Computed values

Crystal & Symmetry & Case & Method & Remark & Result & experimental value \\
\hline
Ta$_{4}$Al$_{3}$ & P6/mmm, no. 191 & - & GGA-PBEsol & - & room-temperature resistivity 58.0 μΩ-cm & - \\
Ga3PAs2 & P3m1 & +1.5% uniaxial strain along [0001], other dimensions held & HSE & - & computed direct gap E$_{g}$,dir 1.565 eV & - \\
CaMg$_{5}$Ge$_{2}$O$_{2}$ & Imm2, no. 44 & - & r²SCAN & - & DOS within ~0.4 eV of E$_{F}$ 0.057 states/eV per atom; highest Γ-point phonon frequency of the simulation cell 457.5 cm^-1; excess enthalpy over a mechanical mixture of Imma Ca$_{3}$GeO and Imma Mg$_{3}$GeO 30.00 meV/atom & - \\
LaLuNi$_{6}$Cu$_{4}$ & P6/mmm, no. 191 & - & r²SCAN & - & DOS within ~0.4 eV of E$_{F}$ 0.740 states/eV per atom; highest Γ-point phonon frequency of the simulation cell 321.1 cm^-1; excess enthalpy over a mechanical mixture of P6/mmm LaNi$_{3}$Cu$_{2}$ and P6/mmm LuNi$_{3}$Cu$_{2}$ 5.857 meV/atom & - \\
LiSnN & P6$_{3}$mc, no. 186 & - & GGA-PBEsol & - & computed direct gap E$_{g}$,dir 1.786 eV & - \\
Sr$_{4}$GeSeI$_{2}$ & P2/m, no. 10 & on the lattice of Sr4GeTeI2 & r²SCAN & - & ⟨d$_{NN}$⟩ 3.233 angstrom; ⟨d⟩ from the Se site to its 6 NNs 3.235 angstrom & - \\
Sn2Si5Ge & Pm & - & PET-OMat-S (machine-learned potential) & - & Hill shear modulus 42.95 GPa; modulus of elasticity (Hill average) 105.7 GPa; highest Γ-point phonon frequency of the simulation cell 458.1 cm^-1; excess enthalpy over a mechanical mixture of Pmn21 SnGe$_{3}$ and Pmn21 SnSi$_{3}$ 8.236 meV/atom; ν$_{VRH}$ 0.231; H$_{V}$ (empirical estimate) 6.486 GPa & - \\
W2RuNi & P4/mmm & - & TM & - & formation energy 0.03 eV per atom & - \\
TaNbWMo & I4/mmm & - & r²SCAN & - & DOS within ~0.2 eV of E$_{F}$ 0.640 states/eV per atom & - \\
AgTlSnF$_{6}$ & P312, no. 149 & - & HSE & - & computed VBM–CBM gap 4.64 eV & - \\
scandium monosulfide & P6$_{3}$/mmc, no. 194 & - & HSE & - & atomic volume 17.8 Å³ per atom & ScS (Fm-3m): volume 17.23 Å³/atom (diffraction) \\
Rb$_{2}$PdAuF$_{6}$ & Fm$\bar{3}$m, no. 225 & - & r²SCAN & - & atomic volume 16.6 Å³ per atom & - \\
Cd2SnSe2S2 & Fmm2 & - & GGA-PBEsol & - & speed of sound (longitudinal, polycrystalline) 2.985 km s⁻¹; transverse wave speed c$_{T}$ in a polycrystalline solid 1.629 km s⁻¹; Debye temperature from elastic constants 179.9 K & - \\
Ga3P2Sb & Cm & on the lattice of Ga3As2Sb & HSE12 & - & computed direct gap E$_{g}$,dir 0.566 eV & Ga3P2Sb (alloy, F-43m): band gap 1.7 eV (film, spectroscopic ellipsometry) \\
B$_{4}$N$_{2}$AsP & Pm, no. 6 & - & HSE & - & formation energy -0.15 eV per atom & - \\
Ag & Fm-3m & - & TPSS & - & computed VBM–CBM gap 0.00 eV & band gap 0 eV (a metal, no gap) \\
BaGaAlSe4 & P4/nbm & - & r2SCAN+rVV10 & - & atomic volume 28.6 Å³ per atom & - \\
Lu$_{2}$MnCo$_{2}$ & Immm, no. 71 & - & r²SCAN & doubtful & formation energy -0.17 eV per atom & - \\
Sr$_{2}$LaNbO$_{6}$ & C2/m, no. 12 & - & HSE & - & atomic volume 15.1 Å³ per atom & - \\
ordered CaSe$_{0.125}$S$_{0.125}$Te$_{0.75}$ & Pmm2 & - & r²SCAN & - & mean electronic dielectric constant ε$_{∞}$ 4.426; mean long-wavelength refractive index 2.104 & - \\
GaB$_{2}$N$_{2}$P & I$\bar{4}$m2, no. 119 & -1.2% biaxial strain in the (001) plane & GGA-PBEsol & - & E(ε) − E(0) 3.544 meV/atom; average in-plane normal stress (+ tensile, − compressive) -5.011 GPa & - \\
Ti$_{3}$Co$_{6}$Ni$_{2}$Pt & C2/m, no. 12 & - & MACE-MPA-0 (machine-learned potential) & - & Hill shear modulus 113.4 GPa; modulus of elasticity (Hill average) 288.8 GPa; highest Γ-point phonon frequency of the simulation cell 297.1 cm^-1; excess enthalpy over a mechanical mixture of P4/mmm TiCo$_{2}$Pt and P4/mmm TiCo$_{2}$Ni 8.808 meV/atom; ν$_{VRH}$ 0.274; speed of sound (longitudinal, polycrystalline) 6.292 km s⁻¹ & - \\
NaLiO$_{2}$ & P$\bar{6}$m2, no. 187 & - & AM05 & doubtful: it includes the strain energy of another functional's geometry & excess enthalpy over a mechanical mixture of P$\bar{6}$m2 LiO and P$\bar{6}$m2 NaO 175.7 meV/atom & - \\
CeScSi & I4/mmm, no. 139 & - & MACE-MPA-0 (machine-learned potential) & - & atomic volume 23.5 Å³ per atom & volume 24.26 Å³/atom (diffraction) \\